Simulation summary

When Cd4RbP2Sb (R-3m, #166) is calculated with HSE06 hybrid DFT, the calculated bandgap is 0.31 eV.
We ran OFR2 on SnAu2Al2 (P3m1, #156) and found that its calculated bandgap is 0.00 eV.
When SiO2 (Cc) is calculated with HSE06 hybrid DFT, the calculated bandgap is 7.42 eV. In experiments on SiO2 (phase not stated), the band gap is 9.0 eV (indirect).
When In3PSb2 (Cm) is calculated with DFT (PBEsol), the calculated bandgap is 0.00 eV.
We ran DFT (PBEsol) on Ru2VTi3Si4 (Amm2, #38) (+3% [010] uniaxial strain) and found that its calculated bandgap is 0.00 eV.
We ran DD-r2SCANH on MgHgZnSe3 (Imm2) (on the lattice of MgHgZnS3) and found that its calculated bandgap is 2.26 eV.
We ran r2SCAN50 on LaCmBr3Cl3 (P-6) and found that its calculated bandgap is 7.67 eV.
We ran HSEsol+SOC on Zr3PdNiCuAl3 (P-6) (+0.75% biaxial strain in the (11-20) plane) and found that its calculated bandgap is 0.00 eV.
We ran r2SCAN+rVV10 on rock salt tin selenide (Fm-3m, #225) (initial structure: rock salt) and found that its calculated bandgap is 0.00 eV. When SnSe (orthorhombic (GeS-type, Pnma)) is measured, the band gap is 0.99 eV (single crystal, 20 K, x-polarised optical absorption).
We ran GW (G0W0 from r2SCAN) on PbBi2SnO6 (R3, #146) (lattice parameters set to FeBi2PbO6 values) and found that its calculated bandgap is 2.33 eV.
When In3AsS3 (Cm, #8) is calculated with GW (G0W0 from r2SCAN), the calculated bandgap is 1.37 eV.
When TiMo (C2/m) is calculated with HSEsol, the calculated bandgap is 0.00 eV.